[r2SCAN meta-GGA] Pd6Zn3In (P21/m): bulk modulus = 157 GPa
[r2SCAN meta-GGA] ScFe₆Ge₆ (P6/mmm, no. 191): ΔEf = -0.21 eV atom⁻¹
[r2SCAN meta-GGA] Co₃Ge₅Si (C2/m, no. 12): ΔEf = 0.06 eV atom⁻¹
[r2SCAN meta-GGA] triple perovskite barium nickel niobate (011̄2): surface energy σ = 0.94 J/m2
[r2SCAN meta-GGA] MnRuAs (P6̄2m, no. 189): volume per atom = 14.8 Å3/atom [experimental value: volume = 14.76 Å³/atom (diffraction)]
[r2SCAN meta-GGA] Fe3Pd4Cu (P4/mmm): magnetic moment per atom = 1.35 μB per atom
[r2SCAN+rVV10] CsRbSe (P4/nmm, no. 129): volume per atom = 41.2 Å3/atom
[r2SCAN meta-GGA] Ba₂PdO₃ (Immm, no. 71): ΔEf = -2.20 eV atom⁻¹
[r2SCAN meta-GGA] Dy₂NiIr (P2₁/m, no. 11): crystal density = 11.70 g/cm3, energy relative to competing phases = 17 meV/atom, density of states at the Fermi energy = 0.48 per eV per atom
[r2SCAN meta-GGA] Ti4BN2 (Cmcm): crystal density = 4.94 g/cm3, energy relative to competing phases = 51 meV/atom, atomisation energy per atom = 6.34 eV atom⁻¹, density of states at the Fermi energy = 0.36 per eV per atom
[r2SCAN+U] NiSnTeO₆ (P3̄1c, no. 163) (remark: the crystal is unstable): reaction energy for O₂ evolution = 1.92 eV per molecule
[r2SCAN meta-GGA] CrFe₃ (Pm3̄m, no. 221): computed band gap Eg = 0.00 eV
[r2SCAN meta-GGA] MnPt₄ (121) (I4/m, no. 87): adsorption energy of intact H₂O (r²SCAN) = -0.69 eV
[RPBE] CaPdAl (Pbcm), (100) surface, slab: large: RPBE ΔE_ads(*O) = -1.48 eV
[r2SCAN meta-GGA] Y₂O₂(SeO₃) (P2₁/c, no. 14), (100) surface: E_vac − E_VBM = 6.53 eV
[HSE06 hybrid DFT] CaHfN₂ (R3̄m, no. 166): computed minimum direct band gap = 2.34 eV, crystal density = 7.88 g/cm3, energy relative to competing phases = -178 meV/atom
[r2SCAN+U] Co₃In₂O₈ (C2/m, no. 12): magnetic moment per atom = 0.08 μB per atom
[r2SCAN+rVV10] Cd₃Bi₄As₂ (101̄) (P1̄, no. 2): workfunction = 4.24 eV
[r2SCAN meta-GGA] HfTa₃Co₂ (Fmm2, no. 42): bulk modulus = 210 GPa
[DFT (PBEsol)] Pd₂B (Pnnm, no. 58): bulk modulus = 200 GPa
[HSE06 hybrid DFT] BaSrZnWO₆ (F4̄3m, no. 216): highest zone-centre vibrational wavenumber from HSE06, excluding the LO shift = 862 cm⁻¹
[r2SCAN, without spin-orbit coupling, over all directions] Rb₂PtC₂ (P3̄m1, no. 164): CBM effective mass = 0.33 m₀
[a calculation of effective masses (r2SCAN on HSE06's structure, without spin-orbit coupling)] ZnAl2GeN4 (Pmn21): electron DOS mass = 0.27 m₀, density of states effective mass of holes mdh = 2.85 m₀, mean hole effective mass mh* = 1.72 m₀, smallest splitting between the lowest and next conduction bands near the conduction band minimum = 2.06 eV, lightest principal electron mass = 0.26 m₀, largest principal value of the conduction-band effective mass tensor = 0.29 m₀
[r2SCAN meta-GGA] Sc₅Ni₂Bi (I4/mcm, no. 140): modulus of rigidity = 16 GPa, modulus of elasticity = 44 GPa